Calculated properties

[SCAN] S2 Ti1 V1 (P312): DOS near EF (about ±0.4 eV) = 0.718 states/eV per atom
[rSCAN] Hf3 N6 Nb1 Zr2 (P3m1): DOS near EF (about ±0.4 eV) = 0.273 states/eV per atom
[r2SCAN+SOC] Ag4 Co3 Ir1 Te8 (R-3m), biaxial ε∥ = -2%, (0001) plane: DOS near EF (about ±0.4 eV) = 0.346 states/eV per atom
[hybrid DFT (HSE06)] Nb3Co4Ge4 (Immm), on the lattice of Hf3Co4Ge4: DOS near EF (about ±0.4 eV) = 0.413 states/eV per atom
[v2-sregTM] Cu5 Mg1 S3 Te3 (P3m1): DOS near EF (about ±0.4 eV) = 0.706 states/eV per atom
[DFT (LDA)] Cu5 Mo1 Nb6 (Immm): DOS near EF (about ±0.4 eV) = 0.807 states/eV per atom
[hybrid DFT (HSE06)] Ga2 Sc1 Se6 Y3 (Cm): DOS near EF (about ±0.4 eV) = 0.399 states/eV per atom
[DFT-PBEsol] Ge3 La4 S2 Sn1 Y4 (Amm2): DOS near EF (about ±0.4 eV) = 0.686 states/eV per atom
[DFT-PBEsol] LaY3Si4 (Pm), Amm2 order with 39% unlike pairs: DOS near EF (about ±0.4 eV) = 0.592 states/eV per atom
[BEEF-vdW] ZrNbMn2 (I41/amd), spins ferromagnetic: DOS near EF (about ±0.4 eV) = 0.863 states/eV per atom, near-EF spin polarization = -16.72 %, max. atomic spin moment ms = 0.255 μB
[DFT (r2SCAN)] ZrIn2 (I41/amd): DOS near EF (about ±0.4 eV) = 0.367 states/eV per atom
[OFR2] Ag1 Au2 Co3 Sb6 (R-3): DOS near EF (about ±0.4 eV) = 0.660 states/eV per atom
[HSE12s] Cu15 Pd1 (P-6m2): DOS near EF (about ±0.4 eV) = 0.242 states/eV per atom
[PBEsol+SOC] Mo1 O5 V1 (P4/n): DOS near EF (about ±0.4 eV) = 0.162 states/eV per atom, max. atomic spin moment ms = 0.821 μB, max. abs. orbital moment on a single atom = 0.034 μB [lab value: ordered moment = 0.41 μB (for V, 2 K, neutron powder diffraction)]
[DFT-PBEsol] orthorhombic perovskite CaVO3, under 8 GPa: DOS near EF (about ±0.4 eV) = 0.349 states/eV per atom, near-EF spin polarization = 10.41 %, max. atomic spin moment ms = 0.159 μB
[PBEsol+SOC] CoPt7 (Fm-3m), spins ferromagnetic: DOS near EF (about ±0.4 eV) = 1.330 states/eV per atom, max. atomic spin moment ms = 2.034 μB, max. abs. orbital moment on a single atom = 0.055 μB